First-principles data

BeO (F-43m), at 4 GPa
functional: r2SCAN+D3(BJ)
average volume per atom: 6.8 Å^3/atom
lab value: BeO (P63mc) at ambient pressure: volume = 6.90 Å³/atom (diffraction)

RbPBr₆ (C2/m)
functional: r2SCAN meta-GGA
polycrystalline transverse sound velocity: 1.009 km/s
elastic Debye temperature θ_D: 103.2 K

CuSn₂GaO₄ (C2/m), uniaxially strained by +2% along [001]
functional: DFT (PBEsol)
lowest zone-center optical phonon frequency (negative if imaginary): 79.61 1/cm

GaAlO₃ (P2₁/m)
functional: DFT (PBEsol)
E_f: -2.48 eV atom⁻¹

ordered Hf₀.₅Zr₀.₅TiAs (I4mm)
functional: DFT (PBEsol)
second-order elastic constant C33: 283.3 GPa
second-order elastic constant C44: 72.87 GPa
Poisson's ratio (Voigt–Reuss–Hill average): 0.280
aggregate compressional wave velocity V_P: 5.524 km/s
polycrystalline transverse sound velocity: 3.054 km/s
elastic Debye temperature θ_D: 393.9 K

ordered MoIn₀.₅Ga₀.₅O₄ (Imm2)
functional: HISS
remark: doubtful
calculated energy gap: 1.76 eV

TiSnS4 (I-4)
functional: PET-MAD-S 1.6+D3(BJ) (machine-learned potential)
K_0: 20 GPa

Pb3GeSe4 (P4/mmm)
functional: DFT (PBEsol)
lowest zone-center optical phonon frequency (negative if imaginary): -108.8 1/cm

SnSc4Se7 (P-3m1)
functional: rVV10
electron band mass: 3.04 mₑ

SnPtS₄ (Imma)
functional: DFT (PBEsol)
polycrystalline transverse sound velocity: 2.268 km/s
elastic Debye temperature θ_D: 267.4 K

NaLiS (P4₂/mmc)
functional: DFT-LDA
calculated energy gap: 2.89 eV

Mg4NiGa (I422)
functional: r2SCAN meta-GGA
lowest zone-center optical phonon frequency (negative if imaginary): 122.5 1/cm

LiHfRhPb (F-43m)
functional: DFT-LDA
average volume per atom: 16.4 Å^3/atom

Zr2VAl3 (R-3m)
functional: PBEsol+DMFT
calculated energy gap: 0.00 eV

Ca₂InIO₆ (R3)
functional: HSE06 hybrid DFT
crystallographic density D_x: 4.486 g/cm³
average nearest-neighbor distance: 2.027 Å
length of lattice vector a: 5.725 Å
unit-cell parameter c: 16.35 Å
average of the 3 shortest interatomic distances from the In site: 2.422 Å

W2GaC (Cm)
functional: HSE06 hybrid DFT
average volume per atom: 13.1 Å^3/atom

ordered Ga₀.₂₅Al₀.₇₅As (P3m1)
functional: r2SCAN meta-GGA
static dielectric constant: 10.9

ordered TiW₀.₅Mo₀.₅SSe₃ (Pmm2), +2% biaxial strain in (010), no Poisson relaxation
functional: v2-sregTM
calculated energy gap: 0.00 eV

Fe3Si (Fm-3m), -1.6% uniaxial strain along [001]
functional: HISS
remark: doubtful; without LO-TO splitting
ω_max(Γ): 322 1/cm

Ga₂AlNP₂ (Imm2)
functional: PET-OMat-S (machine-learned potential)
remark: without LO-TO splitting
ω_max(Γ): 494 1/cm

MgZnPb2As4 (I-4), on the lattice of MgZnSn2As4
functional: DFT (PBEsol)
lowest zone-center optical phonon frequency (negative if imaginary): 33.80 1/cm

CsCl-type LiPd (Pm3̄m), +3% biaxial strain parallel to (111)
functional: r2SCAN meta-GGA
remark: without LO-TO splitting
ω_max(Γ): 396 1/cm

ordered In₀.₅Al₀.₂₅Ga₀.₂₅Te (P1)
functional: r2SCAN meta-GGA
remark: doubtful
orientationally averaged electronic relative permittivity ε_r,∞: 11.66
static refractive index n(0) averaged over directions: 3.415

La₂O (P6₃mc)
functional: DFT (PBEsol)
Voigt–Reuss–Hill shear modulus: 15.26 GPa
modulus of elasticity (Hill average): 41.60 GPa
second-order elastic constant C11: 89.55 GPa
second-order elastic constant C12: 41.72 GPa
second-order elastic constant C13: 30.42 GPa
second-order elastic constant C33: 74.67 GPa

InZn₂ (R3̄m)
functional: r2SCAN+SOC
E_f: 0.16 eV atom⁻¹

Ta₂TiCo₉ (P3̄m1), -3% biaxial strain parallel to (0001)
functional: mBEEF
density of states within about 0.4 eV of the Fermi energy: 0.686 states/eV per atom

RuNi₅Sn₂ (I4/mmm)
functional: DFT (PBEsol)
polycrystalline transverse sound velocity: 2.755 km/s
elastic Debye temperature θ_D: 391.1 K

NiCo₂Pt (P4/mmm)
functional: PBEsol+DMFT
largest local d moment surviving at long times in the paramagnet: 1.346 μB
maximum instantaneous local moment of a d shell: 1.804 μB
ratio of the quasiparticle effective mass to the band mass: 3.373

Ni₂CuAuSn₈ (I4/mmm)
functional: DFT (PBEsol)
aggregate compressional wave velocity V_P: 3.484 km/s
polycrystalline transverse sound velocity: 1.274 km/s
elastic Debye temperature θ_D: 154.8 K

KAgTe (P63/mmc)
functional: HSE06 hybrid DFT
calculated E_g^dir: 1.418 eV

In4P3Sb (P3m1)
functional: HSE06 hybrid DFT
average volume per atom: 27.8 Å^3/atom

K₂PbSnP₂ (P3m1)
functional: r2SCAN meta-GGA
remark: without LO-TO splitting
ω_max(Γ): 301 1/cm